{"formula": "TiTaSiGe", "sg": "Pmmm, #47", "case": "ε_biax = -3% in the (010) plane, all other strains zero", "xc": "PBE", "average DOS within approximately ±0.2 eV of the Fermi level [states/eV per atom]": 0.438, "strain energy per atom [meV atom⁻¹]": 42.52, "average in-plane stress (tensile positive) [GPa]": -15.27}
{"formula": "SnMoS4", "sg": "P2/m, #10", "case": "fixed SnMoSe4 cell", "xc": "r2SCAN+rVV10", "average DOS within approximately ±0.2 eV of the Fermi level [states/eV per atom]": 0.352}
{"formula": "TiVGe2Si2", "sg": "F222, #22", "xc": "LDA", "average DOS within approximately ±0.2 eV of the Fermi level [states/eV per atom]": 0.355}
{"formula": "Li2MnCoAs2", "sg": "P-4m2, #115", "xc": "PBEsol", "remark": "doubtful", "average DOS within approximately ±0.2 eV of the Fermi level [states/eV per atom]": 0.628, "electron spin polarization in an energy window around EF [%]": -7.80, "maximum site-projected spin moment [Bohr magnetons]": 2.455}
{"formula": "Pt4GeSi", "sg": "P-6m2", "case": "on the lattice of Co4GeSi", "xc": "PBE", "average DOS within approximately ±0.2 eV of the Fermi level [states/eV per atom]": 0.382}
{"formula": "MgSnS2", "sg": "P4/mmm, #123", "case": "fixed MgPbS2 cell", "xc": "PBEsol", "average DOS within approximately ±0.2 eV of the Fermi level [states/eV per atom]": 0.053}
{"formula": "CrFeCl4", "sg": "Cm, #8", "case": "ε_biax = +2.4% in the (001) plane, all other strains zero", "xc": "LDA", "average DOS within approximately ±0.2 eV of the Fermi level [states/eV per atom]": 0.768, "electron spin polarization in an energy window around EF [%]": -23.02, "maximum site-projected spin moment [Bohr magnetons]": 3.716, "strain energy per atom [meV atom⁻¹]": 7.607, "average in-plane stress (tensile positive) [GPa]": 2.443}
{"formula": "CuTe", "case": "sheet, +1.5% biaxial strain in its plane", "xc": "PBE", "average DOS within approximately ±0.2 eV of the Fermi level [states/eV per atom]": 0.340}
{"formula": "tetragonal perovskite SrRuO3", "sg": "I4/mcm, #140", "case": "under uniaxial strain of +2% in the [110] direction", "experiment": "unstrained SrRuO3 (perovskite, Pnma): ordered moment 1.4 μB (for Ru, neutron diffraction)", "xc": "PW91", "average DOS within approximately ±0.2 eV of the Fermi level [states/eV per atom]": 0.442, "electron spin polarization in an energy window around EF [%]": -37.88, "maximum site-projected spin moment [Bohr magnetons]": 1.289}
{"formula": "Hf7V", "sg": "P-6m2, #187", "xc": "PBEsol", "remark": "doubtful", "average DOS within approximately ±0.2 eV of the Fermi level [states/eV per atom]": 1.209}
{"formula": "α-Zr", "xc": "SCAN", "average DOS within approximately ±0.2 eV of the Fermi level [states/eV per atom]": 0.876}
{"formula": "Co4AlGe", "sg": "P-6m2, #187", "case": "fixed Co4InGe cell", "xc": "PBE", "average DOS within approximately ±0.2 eV of the Fermi level [states/eV per atom]": 1.856, "electron spin polarization in an energy window around EF [%]": -66.98, "maximum site-projected spin moment [Bohr magnetons]": 1.411}
{"formula": "AgBi", "sg": "Fm-3m, #225", "xc": "r2SCAN", "average DOS within approximately ±0.2 eV of the Fermi level [states/eV per atom]": 0.490, "mean Fermi velocity ⟨vF⟩ [10⁵ m/s]": 11.67}
{"formula": "Co", "sg": "Fm-3m", "experiment": "Young's modulus 199.7 GPa (β (fcc), 298 K), C11 225 GPa (298 K), C12 160 GPa (298 K), Poisson's ratio 0.337 (β (fcc), 298 K); Co (P63/mmc): longitudinal speed of sound 5.73 km/s (298 K)", "xc": "PBE", "remark": "doubtful", "average DOS within approximately ±0.2 eV of the Fermi level [states/eV per atom]": 1.189, "Hill Young's modulus EH [GPa]": 261.5, "single-crystal elastic constant C11 [GPa]": 291.3, "single-crystal elastic constant C12 [GPa]": 170.5, "νH": 0.293, "longitudinal sound speed in the polycrystalline material [km/s]": 6.202}
{"formula": "TaReS4", "sg": "P-6m2, #187", "xc": "PBEsol", "average DOS within approximately ±0.2 eV of the Fermi level [states/eV per atom]": 0.700}
{"formula": "Ag2AuSn", "sg": "P3m1", "case": "+1.5% biaxial strain in the (0001) plane, other dimensions held", "xc": "RPBE", "remark": "doubtful", "average DOS within approximately ±0.2 eV of the Fermi level [states/eV per atom]": 0.341}